First-principles data

compound & space group & functional & sound velocity, longitudinal [km s⁻¹] & transverse elastic wave velocity [km s⁻¹] & T_D [K] & measured \\
\hline
V₂CAs MAX phase & - & revPBE & 7.24 & 4.13 & 591 & Debye temperature 444 K (211 MAX phase, calorimetric) \\
hcp rhenium & P6₃/mmc & optB86b-vdW & 5.44 & 2.93 & 396 & longitudinal speed of sound 5360 m/s (hcp, 293 K), transverse speed of sound 2.93 km/s (hcp), Debye temperature 430 K (low-temperature value) \\
spinel LiTi₂O₄ & - & optB86b-vdW & 7.81 & 4.28 & 644 & Debye temperature 657 K (normal spinel, ceramic, calorimetric, specific heat) \\
zinc-blende indium(III) phosphide & F4̄3m & r2SCAN+rVV10 & 4.94 & 2.67 & 299 & longitudinal speed of sound 5.13 km/s (zincblende, 300 K), transverse speed of sound 3.08 km/s, Debye temperature 424 K (zincblende, 200 K, calorimetric) \\
YbIn3 & Pm-3m & PBE & 3.03 & 1.76 & 197 & - \\
molybdenum borocarbide & Cmcm & rVV10 & 8.05 & 4.62 & 693 & Debye temperature 529 K (orthorhombic, calorimetric, counted per Mo atom only) \\
marokite (CaMn₂O₄) & - & BEEF-vdW & 6.20 & 3.72 & 535 & - \\
LiCa3OsO6 & R-3c & revPBE+D3 & 5.97 & 3.38 & 488 & - \\
monoclinic gallium(II) telluride & C2/m & optB86b-vdW & 2.84 & 1.65 & 166 & Debye temperature 158 K (monoclinic) \\
PdPb2 & I4/mcm & PBE & 2.73 & 1.19 & 137 & Debye temperature 152 K (calorimetric, low-temperature specific heat) \\
Mo3Sb7 & Im-3m & PBEsol & 4.79 & 2.59 & 308 & Debye temperature 283 K (polycrystal, calorimetric, relaxation calorimetry) \\
alpha-yttrium & - & LAK & 4.42 & 2.64 & 265 & longitudinal speed of sound 4.1 km/s (293 K), transverse speed of sound 2.38 km/s (293 K), Debye temperature 256 K (hexagonal, low-temperature value) \\